Simulation summary

## Pb₂Au₂LiNaTe₄ (#3), -2% uniaxial strain along [100]
DFT (r2SCAN) results
remark: without LO-TO splitting
ω_max(Γ): 215 cm-1

## Ta2CrTiMn2 (C2/m), on the lattice of Ta2CrMn2Co
DFT-PBEsol results
remark: without LO-TO splitting
ω_max(Γ): 467 cm-1

## Zn₄Au₄AgMgBa₂ (#12)
PET-OMat-S (machine-learned potential) results
remark: without LO-TO splitting
ω_max(Γ): 207 cm-1

## Zn₅S₃SeTe (#44)
DFT-PBEsol results
remark: without LO-TO splitting
ω_max(Γ): 311 cm-1

## RuW₂Ta₂ (#139)
DFT-PBEsol results
remark: without LO-TO splitting
ω_max(Γ): 204 cm-1

## ordered Mg₀.₅Cd₀.₅Te (#115)
DFT-PBEsol results
remark: without LO-TO splitting
ω_max(Γ): 256 cm-1

## Ni₆CuNb (#65), at 4 GPa
DFT-PBEsol results
remark: without LO-TO splitting
ω_max(Γ): 291 cm-1

## CaMgK2I6 (Pm), on the lattice of CaMgTl2I6
rVV10 results
remark: without LO-TO splitting
ω_max(Γ): 226 cm-1

## PdSr (#166)
PET-MAD-S 1.6 (machine-learned potential) results
remark: without LO-TO splitting
ω_max(Γ): 192 cm-1

## Bi₂CaS₃O (#8)
DFT-PBEsol results
remark: without LO-TO splitting
ω_max(Γ): 356 cm-1

## HfRu2Si2 (I4/mmm)
MACE-MPA-0 (machine-learned potential) results
remark: without LO-TO splitting
ω_max(Γ): 477 cm-1

## ordered Ba₀.₇₅Ca₀.₂₅S (#65)
DFT (r2SCAN) results
remark: without LO-TO splitting
ω_max(Γ): 254 cm-1

## AlCoGe (#129), +2% biaxial strain in the (110) plane
DFT-PBEsol results
remark: without LO-TO splitting
ω_max(Γ): 335 cm-1

## ZnCuCa₂O₄ (#123)
DFT-PBEsol results
remark: without LO-TO splitting
ω_max(Γ): 771 cm-1

## Ta₃HfP₄ (#221)
hybrid DFT (HSE06) results
remark: without LO-TO splitting
ω_max(Γ): 391 cm-1

## InHgSbSe (#160)
DFT-PBEsol results
remark: without LO-TO splitting
ω_max(Γ): 188 cm-1

## Zn₃Cd₂S₄Se (#119)
hybrid DFT (HSE06) results
remark: without LO-TO splitting
ω_max(Γ): 318 cm-1

## 3R-CuScO₂, -2.4% uniaxial strain along [1-100], other dimensions held
DFT-PBEsol results
remark: without LO-TO splitting
ω_max(Γ): 709 cm-1

## IrCu₃ (#139)
PET-MAD-S 1.6 (machine-learned potential) results
remark: without LO-TO splitting
ω_max(Γ): 241 cm-1

## AlInCu₂Se₄ (#82)
DFT-PBEsol results
remark: without LO-TO splitting
ω_max(Γ): 338 cm-1

## gahnite (Al₂ZnO₄), -0.75% uniaxial strain along [111]
r²SCAN+D3(BJ) results
remark: without LO-TO splitting
ω_max(Γ): 793 cm-1
measured: unstrained Al2ZnO4 (Fd-3m): highest zone-centre phonon = 758 cm⁻¹ (single crystal, Raman)

## beta-Ga₂O₃ (#12), +2% biaxial strain in the (001) plane
DFT-PBEsol results
remark: without LO-TO splitting
ω_max(Γ): 722 cm-1
measured: unstrained Ga2O3 (beta (monoclinic), C2/m): highest zone-centre phonon = 766.2 cm⁻¹ (single crystal, Raman spectroscopy)

## RbAsCl₃F (#1), -4.5% biaxial strain in the (001) plane, other dimensions held
DFT-PBEsol results
remark: without LO-TO splitting
ω_max(Γ): 591 cm-1

## Al₃Ti₆CN₂ (#12)
HSE12s results
remark: without LO-TO splitting
ω_max(Γ): 716 cm-1

## AlInY₂S₆ (#146)
DFT-PBEsol results
remark: without LO-TO splitting
ω_max(Γ): 330 cm-1

## CoFeTiSi (#216), +1.5% biaxial strain in the (001) plane
DFT (r2SCAN) results
remark: without LO-TO splitting
ω_max(Γ): 353 cm-1

## RbKH2Cl4 (I422)
DFT (r2SCAN) results
remark: without LO-TO splitting
ω_max(Γ): 878 cm-1

## MgIn2Te4 (I-42m)
DFT-PBEsol results
remark: without LO-TO splitting
ω_max(Γ): 253 cm-1

## SnPb₂S₂Se (#156)
DFT-PBEsol results
remark: without LO-TO splitting
ω_max(Γ): 229 cm-1

## HfSn2 (Cmcm)
HISS results
remark: without LO-TO splitting
ω_max(Γ): 188 cm-1

## AlAsO₄ (#152), +1.5% biaxial strain in the (0001) plane
DFT (r2SCAN) results
remark: without LO-TO splitting
ω_max(Γ): 1026 cm-1

## CuBiO₂ (#194), on the lattice of YCuO2
PET-OMat-S+D3(BJ) (machine-learned potential) results
remark: without LO-TO splitting
ω_max(Γ): 799 cm-1